Simulation summary

Q: What does HISS give for ZrCoZn (#63)?
A: The volume is 15.0 Å³ per atom.

Q: What does rVV10 give for PtTe (R-3m) (+0.8% biaxial strain in the (0001) plane)?
A: The volume is 24.6 Å³ per atom.
When unstrained PtTe (R-3m) is measured, the volume is 22.65 Å³/atom (diffraction).

Q: What does r2SCAN+D4 give for ordered Cd$_{0.5}$Zn$_{0.5}$S$_{0.75}$Se$_{0.25}$ (#160)?
A: The formation energy is -0.88 eV per atom.

Task: estimate the PET-OMat-S+D3(BJ) (machine-learned potential) result for SrCaMgAsP (Cmc21).
Answer: bulk modulus 48 GPa

Task: estimate the HSE result for Si4GeSn3 (Pmm2).
Answer: lowest optical phonon at the zone centre (negative if imaginary) 69.86 cm⁻¹

Task: estimate the GGA-PBEsol result for Cd3Mg2Se5 (R3m) (remark: without LO-TO splitting).
Answer: highest zone-center phonon 303 cm⁻¹

Q: What does GGA-PBEsol give for antiperovskite La3InO (Pm-3m) (+2.25% uniaxial strain along [110]) (remark: without LO-TO splitting)?
A: The highest zone-center phonon is 357 cm⁻¹.

Q: What does r2SCAN+D3(BJ) give for SrSnO$_{2}$ (#59) (remark: doubtful: it includes the strain energy of another functional's geometry)?
A: The formation energy is -2.21 eV per atom.